Q: What does TPSS give for orthorhombic ScPb2TaO6 (space group No. 38)?
A: The calculated band gap is 2.77 eV.

Task: estimate the GGA-PBE result for hexagonal V4InC3 (space group No. 194) (+3% biaxial strain in the (0001) plane).
Answer: calculated band gap 0.00 eV

Q: What does HSE06@PBE give for ferroelectric lithium niobate (space group No. 161) (+2.4% uniaxial strain along [0001])?
A: The calculated band gap is 5.45 eV.
In the lab, unstrained LiNbO3 (R3c) shows an optical gap of 3.83 eV (optical absorption).

Task: estimate the HSE06@PBE result for orthorhombic Ba2BiTaO6 (space group No. 25).
Answer: calculated band gap 3.10 eV
When Ba2BiTaO6 (R-3) is measured, the band gap is 3.2 eV (film, 40 nm, optical absorption).

Task: estimate the WC result for orthorhombic In2GaAlSb4 (space group No. 42).
Answer: calculated band gap 0.00 eV

Q: What does HSE give for a 2D sheet of HfMoSe2Te2?
A: The calculated band gap is 0.00 eV.

Task: estimate the HSE result for SrGa2TiO6 (space group R32) (on the lattice of SrAl2TiO6).
Answer: calculated band gap 3.24 eV

Task: estimate the HSE06@PBE result for BaHfN2 (space group R3m) (+1.2% biaxial strain in the (0001) plane).
Answer: calculated band gap 2.58 eV
When unstrained BaHfN2 (P4/nmm) is measured, the band gap is 2.17 eV (polycrystal, optical absorption edge).

Task: estimate the r²SCAN result for orthorhombic MgZnCd2O4 (space group No. 36).
Answer: calculated band gap 1.01 eV

Task: estimate the GGA-PBE result for orthorhombic AuCuSn2 (space group No. 58) (+1.5% biaxial strain in the (100) plane).
Answer: calculated band gap 0.00 eV

Task: estimate the GGA-PBEsol result for orthorhombic Ti2Pd3 (space group No. 63) (+3.6% shear strain between [010] and [001]).
Answer: calculated band gap 0.00 eV

Task: estimate the LDA result for rhombohedral VNbCSi (space group No. 160) (on the lattice of TaNbCSi).
Answer: calculated band gap 0.00 eV

Task: estimate the HSE06@PBE result for hexagonal MoSeTe (space group No. 186).
Answer: calculated band gap 1.08 eV

Q: What does HSE03 give for monoclinic In6AlAs7 (space group No. 8) (+1.6% uniaxial strain along [100])?
A: The calculated band gap is 0.45 eV.

Q: What does r2SCAN+D3(BJ) give for tetragonal ordered Cd0.5Zn0.5O (space group No. 115)?
A: The calculated band gap is 0.36 eV.

Task: estimate the GGA-PBEsol result for rhombohedral Fe2CoMn (space group No. 166) (remark: doubtful).
Answer: calculated band gap 0.00 eV

Task: estimate the HSE06@PBE result for trigonal InGaSSe (space group No. 156) (+4.5% biaxial strain in the (0001) plane) (remark: doubtful: a single step from semilocal orbitals may not be sound here).
Answer: calculated band gap 0.22 eV

Q: What does r²SCAN give for monoclinic In5AlAs6 (space group No. 8)?
A: The calculated band gap is 0.42 eV.

Task: estimate the LDA result for Ti2MoS2Se4 (space group P3m1).
Answer: calculated band gap 0.00 eV

Task: estimate the HSEsol result for Pb2STe (space group Pm).
Answer: calculated band gap 0.73 eV

Task: estimate the revTPSS result for orthorhombic NbTa2Si6 (space group No. 21) (on the lattice of NbV2Si6).
Answer: calculated band gap 0.00 eV

Task: estimate the r²SCAN result for a sheet of WSSe.
Answer: calculated band gap 1.96 eV

Q: What does LDA give for cubic Li2O (lithium oxide) (space group No. 225)?
A: The calculated band gap is 4.80 eV.
In experiments on it, the band gap is 8.0 eV (single crystal).

Q: What does r²SCAN give for rhombohedral KBiO2 (space group No. 166)?
A: The calculated band gap is 1.18 eV.